Computed values

Q: What does DFT-PBE give for MoVN2 (P-6m2) (-1.5% (0001) biaxial strain)?
A: The DOS within ~0.2 eV of EF is 0.486 states/eV per atom.

Q: What does GW (G0W0@PBEsol) give for AlGa2InP4 (Pm)?
A: The calculated band gap is 1.88 eV.

Q: What does DFT-PBE give for PtMoSi (F-43m)?
A: The incompressibility is 189 GPa.

Q: What does DFT-PBEsol give for B4N3P (P3m1)?
A: The DOS within ~0.2 eV of EF is 0.079 states/eV per atom, the VRH shear modulus G is 236.7 GPa, the aggregate Young's modulus Y (VRH) is 544.7 GPa, the C11 is 507.2 GPa, the C12 is 16.73 GPa and the C13 is 157.9 GPa.

Task: estimate the PET-MAD-S 1.6 (machine-learned potential) result for WTiO5 (I4mm).
Answer: lowest zone-centre optic mode frequency (negative when imaginary) -182.5 cm-1

Q: What does r2SCAN+rVV10 give for PtZrSe4 (P2/m) (remark: doubtful: it includes the strain energy of another functional's geometry)?
A: The formation energy from the elements is -0.91 eV per atom.

Task: estimate the DFT-PBE result for Al3InN4 (P3m1).
Answer: ρ 4.391 g/cc, average nearest-neighbor distance 1.925 Å, unit-cell edge length a 3.229 Å, unit-cell edge length c 10.55 Å and mean In-site bond distance (CN = 4) 2.116 Å

Q: What does rigid-ion Morse (force field) give for Sn2GeSiO8 (Pmmm) (+2% (100) biaxial strain)?
A: The volume per atom is 10.7 Å^3/atom.

Task: estimate the DFT-PBE result for InSc2Y3N6 (Cm).
Answer: calculated direct gap Eg,dir 0.635 eV

Task: estimate the DFT-PBEsol result for CuIr (P-6m2).
Answer: lowest zone-centre optic mode frequency (negative when imaginary) 106.2 cm-1

Task: estimate the DFT-PBEsol result for carobbiite (KF) (-1% axial strain in the [001] direction).
Answer: lowest zone-centre optic mode frequency (negative when imaginary) 179.6 cm-1, ⟨ε∞⟩ 2.024, n_avg (long-wavelength limit, mean over directions) 1.423 and linear birefringence (e-ray index minus o-ray index) 0.004
In the lab, unstrained KF (B1, Fm-3m) shows a refractive index of 1.361 (at 578 nm). In the lab, unstrained KF (Fm-3m) shows an electronic permittivity of 1.86 (low temperature).

Q: What does HSE06@PBE give for GaB4P5 (Cm)?
A: The calculated direct gap Eg,dir is 1.329 eV.

Task: estimate the DFT-PBEsol result for Pb5SSe2Te2 (R3m).
Answer: formation energy from the elements -0.46 eV per atom

Q: What does DFT-PBE give for SnTiS4 (Imma) ((100) in-plane biaxial strain of +1.5%, no out-of-plane cell relaxation)?
A: The average nearest-neighbor distance is 2.490 Å, the shortest bond length from S to its first coordination sphere is 2.444 Å and the largest S–ligand distance in the first coordination shell is 2.654 Å.

Q: What does PET-MAD-S 1.6 (machine-learned potential) give for WTiCP (R3m)?
A: The volume per atom is 12.7 Å^3/atom.

Task: estimate the DFT-PBEsol result for B2 AlRh.
Answer: DOS within ~0.2 eV of EF 0.277 states/eV per atom, mean Fermi speed 5.614 10⁵ m/s, VRH shear modulus G 100.1 GPa, aggregate Young's modulus Y (VRH) 259.6 GPa, C11 314.5 GPa and C12 162.4 GPa

Q: What does PBE+D3(BJ) give for AlGaSeS (P3m1) (+2.4% (0001) biaxial strain)?
A: The lowest zone-centre optic mode frequency (negative when imaginary) is 24.63 cm-1.

Q: What does PET-OMat-S (machine-learned potential) give for lonsdaleite Ge (+1.2% (10-10) biaxial strain) (remark: without LO-TO splitting)?
A: The highest-frequency Γ mode without LO–TO splitting is 272 cm-1.
As measured, unstrained Ge (4-layer polytype, P63/mmc) has a highest zone-centre phonon of 299 cm⁻¹ (powder, Raman).

Q: What does DFT-HSE06 give for TiO2 (P6222) ([1-100], [11-20] shear strain component = +1.5%)?
A: The calculated band gap is 5.07 eV.
When TiO2 (TiO2(B)) is measured, the band gap is 3.0 eV (n-type).

Q: What does rigid-ion Morse (force field) give for SnZnAl2O6 (P-6m2)?
A: The volume per atom is 10.7 Å^3/atom.

Task: estimate the PET-OMat-S (machine-learned potential) result for Cd2Zn3S4Te (R3m).
Answer: volume per atom 24.2 Å^3/atom

Q: What does HSEsol give for Al2In2Sb3As (R3m) (lattice fixed to that of Ga2Al2Sb3As)?
A: The calculated band gap is 0.56 eV.

Task: estimate the DFT-HSE06 result for CuY2KS4 (Cmcm) (-0.5% (001) biaxial strain).
Answer: calculated band gap 1.84 eV

Task: estimate the HSE03 result for Sn2TiSSe5 (P3m1) (+3% strain along [11-20], no Poisson relaxation).
Answer: calculated band gap 0.62 eV

Task: estimate the DFT-PBE result for Mn3Co3Sn2 (Amm2) (-3% biaxial strain in the (001) plane, other dimensions held).
Answer: DOS within ~0.2 eV of EF 1.183 states/eV per atom, spin polarization near the Fermi level -28.63 %, maximum local spin moment 2.096 Bohr magnetons, E_strained − E_unstrained 21.17 meV per atom and mean biaxial stress (tension positive) -8.597 GPa

Q: What does DFT (LDA) give for AlInCu2Se4 (I-4)?
A: The volume per atom is 22.1 Å^3/atom.

Task: estimate the DFT-r2SCAN result for SnCu3 (P63/mmc) (+3% strain along [1-100], no Poisson relaxation).
Answer: DOS within ~0.2 eV of EF 0.276 states/eV per atom and applied uniaxial stress (σ > 0 for tension) 4.077 GPa

Q: What does rSCAN give for SnWTe4 (P3m1) (remark: doubtful: it includes the strain energy of another functional's geometry)?
A: The formation energy from the elements is 0.13 eV per atom.

Q: What does rev-vdW-DF2 give for Ga2AsBr (R3m) (-1% (0001) biaxial strain)?
A: The lowest zone-centre optic mode frequency (negative when imaginary) is 35.14 cm-1.

Task: estimate the DFT-PBEsol result for quartz-type GeO2.
Answer: conduction-band effective mass 0.40 m_e

Task: estimate the PBEsol0 result for YSi2VO8 (I-4m2) (lattice fixed to that of InSi2VO8).
Answer: calculated direct gap Eg,dir 3.031 eV

Q: What does DFT-PBEsol give for CdMg5O6 (Cm) (remark: doubtful)?
A: The hole conductivity effective mass (directional harmonic mean) is 2.702 m_e.